Q: What does PBEsol give for Li<sub>2</sub>TiWO<sub>6</sub> [R3]?
A: The static relative permittivity is 21.8.

Q: What does SevenNet-0 (machine-learned potential) give for Ti5Ge3 [P63/mcm] (-1.5% uniaxial strain along [0001])?
A: The V/N is 16.2 Å^3/atom.
Measurements on unstrained Ti5Ge3 (P63/mcm) find a volume of 16.06 Å³/atom (diffraction).